DFT results

Task: estimate the DFT (PBE) result for NaKClI in R3m (at 2 GPa).
Answer: average volume per atom 30.4 Å^3/atom

Task: estimate the DFT (PBE) result for SnGeO4 in No. 14 (+1.5% biaxial strain parallel to (100)).
Answer: average volume per atom 11.3 Å^3/atom

Q: What does DFT-LDA give for SiC in P3m1?
A: The average volume per atom is 10.2 Å^3/atom.
Experiment gives SiC (R3m) a volume of 10.33 Å³/atom (diffraction).

Q: What does PET-MAD-S 1.6 (machine-learned potential) give for WMo7 in No. 10 (-1.2% biaxial strain parallel to (100))?
A: The average volume per atom is 15.6 Å^3/atom.

Task: estimate the DFT-LDA result for ZrNiGe2 in Pmn21 (+2% biaxial strain in the (010) plane).
Answer: average volume per atom 15.7 Å^3/atom

Task: estimate the DFT (PBE) result for Sc2GaAl3N6 in No. 8 (+2% biaxial strain parallel to (100)).
Answer: average volume per atom 10.1 Å^3/atom

Q: What does GFN1-xTB (tight binding) give for GeSi2 in No. 156?
A: The average volume per atom is 22.8 Å^3/atom.

Q: What does PET-OMAD-S+D3(BJ) (machine-learned potential) give for Bi2Te3 in R-3m (-2.25% biaxial strain in the (0001) plane)?
A: The average volume per atom is 30.9 Å^3/atom.
Experimentally, unstrained Bi2Te3 (R-3m) has a volume of 33.87 Å³/atom (diffraction).

Q: What does PW91 give for TlBi2 in P6/mmm?
A: The average volume per atom is 33.4 Å^3/atom.

Task: estimate the r2SCAN meta-GGA result for fluorite-type tin dioxide.
Answer: average volume per atom 10.8 Å^3/atom
As measured, SnO2 (P42/mnm) has a volume of 11.91 Å³/atom (diffraction).

Q: What does PET-OMAD-S+D3(BJ) (machine-learned potential) give for HfZrSnS6 in No. 156 (+1% biaxial strain parallel to (0001))?
A: The average volume per atom is 20.9 Å^3/atom.

Q: What does SevenNet-l3i5 (machine-learned potential) give for Co3NiSi4 in R3 (at 4 GPa)?
A: The average volume per atom is 10.8 Å^3/atom.

Q: What does DFT (PBEsol) give for Mg2ScTa in No. 25 (+1.6% biaxial strain parallel to (001))?
A: The average volume per atom is 20.5 Å^3/atom.

Task: estimate the PET-OMat-S (machine-learned potential) result for Mn3CuAu2Sn2 in No. 38.
Answer: average volume per atom 17.0 Å^3/atom

Task: estimate the DFT (PBE) result for RuPtNi2Si4 in No. 6 (+1.5% [100] uniaxial strain).
Answer: average volume per atom 13.5 Å^3/atom

Task: estimate the r2SCAN+D3(BJ) result for rock-salt sodium bromide (+0.75% biaxial strain parallel to (111)).
Answer: average volume per atom 25.8 Å^3/atom
In the lab, unstrained NaBr (Fm-3m) shows a volume of 26.64 Å³/atom (diffraction).

Task: estimate the PBE+D3(BJ) result for W2Re2S5Se3 in No. 156.
Answer: average volume per atom 18.2 Å^3/atom

Q: What does DFT-LDA give for cubic LAO?
A: The average volume per atom is 10.5 Å^3/atom.
Experimentally, it has a volume of 11.08 Å³/atom (diffraction).

Task: estimate the revPBE+D3(BJ) result for InLi3O2 in No. 67.
Answer: average volume per atom 13.9 Å^3/atom

Task: estimate the MACE-MPA-0 (machine-learned potential) result for Co2NiGe6 in No. 164 (at 3 GPa).
Answer: average volume per atom 15.0 Å^3/atom

Q: What does DFT (PBE) give for β-cesium lead triiodide (+2% biaxial strain parallel to (001))?
A: The average volume per atom is 52.4 Å^3/atom.
When unstrained CsPbI3 (Pnma) is measured, the volume is 47.46 Å³/atom (295 K, diffraction).

Task: estimate the DFT (PBEsol) result for PtCu in No. 123 (at 9 GPa).
Answer: average volume per atom 12.8 Å^3/atom

Task: estimate the MACE-MPA-0 (machine-learned potential) result for TiPtSi in F-43m.
Answer: average volume per atom 17.1 Å^3/atom

Q: What does Stillinger-Weber (force field) give for Cd3HgTe4 in No. 8 (+1% biaxial strain parallel to (100))?
A: The average volume per atom is 34.3 Å^3/atom.